formula; space group; case; experiment; functional; result
copper gallium ditelluride; Pm; +1.6% biaxial strain in (001), no Poisson relaxation; unstrained CuGaTe2 (chalcopyrite, I-42d): band gap 1.18 eV; HSE06+D3(BJ); calculated Eg^dir 0.904 eV
In3AlAs2Sb2; P-4m2; uniaxially strained by +3.6% along [100]; -; B3PW91; calculated Eg^dir 0.594 eV
C27H22N2O; P-1; -; -; DD-r2SCANH; calculated Eg^dir 3.615 eV
Mg3ZnPb2S4Se2; P1; constrained to the Mg3ZnCd2S4Se2 lattice; -; r2SCAN-L; calculated Eg^dir 2.422 eV
Pb2CoNbO6; Fm-3m; -; -; DFT-HSE06; calculated Eg^dir 2.701 eV
rubidium hexafluoridobromate(V); R-3m; -; -; DFT-HSE06; calculated Eg^dir 5.140 eV
AlSCl; R3m; -; -; HSE06+D3; "calculated Eg^dir 5.209 eV; median photon energy hν for optical transitions 9.377 eV"
HfSSe; C2/m; -; -; B1WC; calculated Eg^dir 1.567 eV
Na2Se5; C2/m; -; -; evGW0@r2SCAN; "calculated Eg^dir 1.847 eV; median photon energy hν for optical transitions 3.714 eV"
scheelite-type barium tungsten oxide; I41/a; -; -; revPBE0; calculated Eg^dir 7.178 eV
KAuS2O8; P-1; -; -; PBE0; "calculated Eg^dir 4.408 eV; median photon energy hν for optical transitions 11.36 eV"
In3Ga4AlAs8; Pm; +1% equibiaxial strain in (010); -; GW (G₀W₀@r2SCAN); calculated Eg^dir 0.592 eV
C8H6F3NO; P-1; -; -; evGW@r2SCAN; calculated Eg^dir 6.945 eV
MgZn3Se4; Cm; -; -; DFT-HSE06; calculated Eg^dir 2.557 eV
Mg3Ga2O6; R3m; constrained to the Mg3In2O6 lattice; -; HSEsol; calculated Eg^dir 3.337 eV
C18H16Cl2N4Pd; P-1; -; -; HSE06+D3; "calculated Eg^dir 4.215 eV; orientationally averaged effective hole mass (harmonic average) 6.374 m0"
SnGe2O3; P21/m; -; -; rev-vdW-DF2; calculated Eg^dir 1.834 eV
InSbF6; C2/m; uniaxial strain ∥ [100]: +3%, transverse dimensions constant; -; DFT-PBEsol; calculated Eg^dir 3.326 eV
Sr2SOCl2; C2; -; -; HSE12s; calculated Eg^dir 3.979 eV
ethanedinitrile; Pbca; +1% equibiaxial strain in (001); -; GW (G₀W₀@r2SCAN); calculated Eg^dir 9.112 eV
Cs3TaSe4; I-42m; at 1.5 GPa; -; GLLB-SC; calculated Eg^dir 3.801 eV
C8H9NO; P-1; -; -; evGW0@r2SCAN; calculated Eg^dir 6.333 eV
In3Ga3P2As4; P3m1; -; -; DFT-HSE06; calculated Eg^dir 0.860 eV
Fr4Mg2TeSe3; Cm; -; -; PBEsol0; calculated Eg^dir 3.413 eV
C6H8As2O4S; P21/m; -; -; TASK; calculated Eg^dir 1.813 eV
Mg3BeN2O; P4/mmm; -; -; HISS; "calculated Eg^dir 3.370 eV; G_VRH 78.59 GPa; E_VRH 199.3 GPa; C11 316.8 GPa; C12 22.20 GPa; C13 65.74 GPa"
α-PbO; P4/nmm; -; smallest direct gap 2.84 eV (300 K, optical absorption); DFT-HSE06; calculated Eg^dir 3.292 eV
mercury chromite; I41/amd; -1% equibiaxial strain in (100); -; DFT (LDA); calculated Eg^dir 0.574 eV
GeSi5C6; P-4m2; constrained to the SnSi5C6 lattice; -; SCAN; calculated Eg^dir 1.762 eV
bismuth disulfide; C2/m; -; -; B3PW91; calculated Eg^dir 2.268 eV
HfSe2; P42/nmc; -; HfSe2 (1T, P-3m1): smallest direct gap 2.02 eV (reflectivity); HISS; "calculated Eg^dir 1.159 eV; orientationally averaged effective hole mass (harmonic average) 0.332 m0"
MgCdHg2Se4; P3m1; -3% biaxial strain in (0001), no Poisson relaxation; -; DFT-HSE06; calculated Eg^dir 0.622 eV